{"formula": "As", "sg": "C2/m", "observed": "As (R-3m): volume = 21.30 Å³/atom (4 K, diffraction)", "xc": "PBEsol", "volume per atom [Å³ per atom]": 19.5}
{"formula": "hafnium zirconium molybdenum nitride (HfZr2MoN4)", "sg": "P3m1", "case": "neutral V_Hf center, periodic cell with 32 atoms", "xc": "PBEsol", "N(E) within ~0.4 eV of EF [states/eV per atom]": 0.423}
{"formula": "titanium cobalt sulfide (Ti6CoS2)", "sg": "P-62m", "case": "(10-10) facet, film 11.6 angstroms in thickness", "xc": "vdW-DF-cx", "N(E) within ~0.2 eV of EF [states/eV per atom]": 0.863, "spin polarisation of the electronic states near the Fermi level [%]": 2.37, "maximum spin magnetic moment on a single atom [Bohr magnetons]": 0.748}
{"formula": "Zr4CuC2N", "sg": "R-3m", "case": "neutral V_Zr center (3-fold site), 32 atoms per supercell, pure elements as reference", "xc": "HSE06", "remark": "doubtful: it includes the strain energy of another functional's geometry", "formation enthalpy [eV]": 4.48}
{"formula": "cobalt palladium silicide (CoPdSi4)", "sg": "R-3m", "case": "(11-20) facet, film 5.8 angstroms in thickness", "xc": "PBEsol", "calculated E_gap [eV]": 0.00}
{"formula": "MgHgBeS3", "sg": "P3m1", "case": "(11-20) surface, 3.9 Å film", "xc": "HSE06@PBE", "calculated minimum vertical band gap [eV]": 3.492}
{"formula": "(010) Zn3SSe2 surface", "sg": "Cc", "case": "film 5.9 angstroms in thickness", "xc": "HISS", "calculated minimum vertical band gap [eV]": 3.472}
{"formula": "Ga2Al4N3P3", "sg": "P3m1", "case": "neutral V_Ga center (3-fold site), periodic cell with 48 atoms", "xc": "mBEEF", "remark": "doubtful: the moment doesn't fit the electron count, so bands are partly filled on this k-mesh", "calculated ε(lowest unoccupied) − ε(highest occupied) [eV]": 0.000}
{"formula": "monoclinic Cs2CdI4", "sg": "P21/m", "case": "In_Cd center, 1/4 substitution", "xc": "HSE06", "remark": "doubtful: it includes the strain energy of another functional's geometry", "substitution energy E_sub [eV]": 1.17}
{"formula": "ordered V3Sn0.5Ge0.5", "sg": "Pm-3", "case": "neutral Va_Sn center, 32 atoms per supercell, pure elements as reference", "xc": "PET-OMAD-S (machine-learned potential)", "formation enthalpy [eV]": 3.40}
{"formula": "Lu2Si2O7", "sg": "C2/m", "case": "Se_O center (site 3 of 3), 1/28 substitution", "observed": "undoped Lu2Si2O7 (C2/m): optical gap = 7.15 eV (10 K, exciton peak in synchrotron VUV luminescence excitation)", "xc": "HSE06", "calculated largest gap near EF [eV]": 5.048, "calculated ε(lowest unoccupied) − ε(highest occupied) [eV]": 5.048}
{"formula": "BP", "sg": "P42/mnm", "observed": "BP (F-43m): formation enthalpy = -115.5 kJ/mol (298 K, fluorine combustion calorimetry)", "xc": "PBEsol+D3", "remark": "doubtful: it includes the strain energy of another functional's geometry", "heat of formation [eV per atom]": -0.31}
{"formula": "ordered Cd0.6Hg0.2Zn0.2S", "sg": "R3m", "xc": "HSE06", "unit-cell edge length a [Å]": 4.098, "unit-cell parameter c [Å]": 50.45, "crystal density [g/cm³]": 5.184, "⟨dNN⟩ [Å]": 2.488, "minimum interatomic distance [Å]": 2.342}
{"formula": "CaF2", "sg": "Pnma", "case": "Sc substituting for Ca, 1 in 8", "xc": "r2SCAN", "substitution energy E_sub [eV]": 2.27}
{"formula": "PdNi4", "sg": "I4/m", "xc": "PBEsol+DMFT", "highest long-lived on-site d-electron moment in the paramagnetic (PM) phase [Bohr magnetons]": 0.415, "instantaneous d-shell moment (maximum over sites) [Bohr magnetons]": 1.043, "mass enhancement m*/m": 2.561}
{"formula": "SnGe9", "sg": "Cm", "case": "In substituting for Ge (site 4 of 5), 1 in 27", "xc": "GAM", "N(E) within ~0.4 eV of EF [states/eV per atom]": 0.146}
{"formula": "intermetallic Ca3MgLa2Pt4", "sg": "C222", "xc": "revTPSS", "remark": "doubtful: it includes the strain energy of another functional's geometry", "mixing enthalpy with respect to I4/mmm Mg2LaPt2 and I4/mmm Ca2LaPt2 [meV per atom]": 5.850}
{"formula": "intermetallic WFePt2", "sg": "I4/mmm", "xc": "EAM (force field)", "remark": "without LO-TO splitting", "highest-frequency Γ mode without LO–TO splitting [cm^-1]": 214}
{"formula": "6H-BaRuO3", "sg": "P63/mmc", "case": "Cu substituting for Ru (site 2 of 2), 1 in 6", "xc": "HSE06", "remark": "doubtful: the cells may be in different spin or electronic states, so their differences needn't come from the stated change", "N(E) within ~0.4 eV of EF [states/eV per atom]": 0.032}
{"formula": "thallium fluoride (TlF3)", "sg": "Pnma", "case": "(010) facet, film 10.6 angstroms in thickness", "xc": "PBEsol", "ionization potential [eV]": 9.64}
{"formula": "intermetallic IrPt8", "sg": "I4/mmm", "xc": "PBEsol", "calculated E_gap [eV]": 0.00}
{"formula": "sodium palladium hydride (Na2PdH6)", "sg": "Fm-3m", "case": "(111) facet, film 4.2 angstroms in thickness", "xc": "r2SCAN-L", "conduction band minimum below the vacuum level [eV]": 2.03}
{"formula": "CuZnF5", "sg": "C2/c", "xc": "HLE16", "remark": "not the ground state", "maximum spin magnetic moment on a single atom [Bohr magnetons]": 0.895}
{"formula": "WPt", "sg": "Amm2", "case": "Co substituting for Pt (next to 4 Pt and 8 W), 1 in 18", "xc": "LDA", "N(E) within ~0.4 eV of EF [states/eV per atom]": 0.642}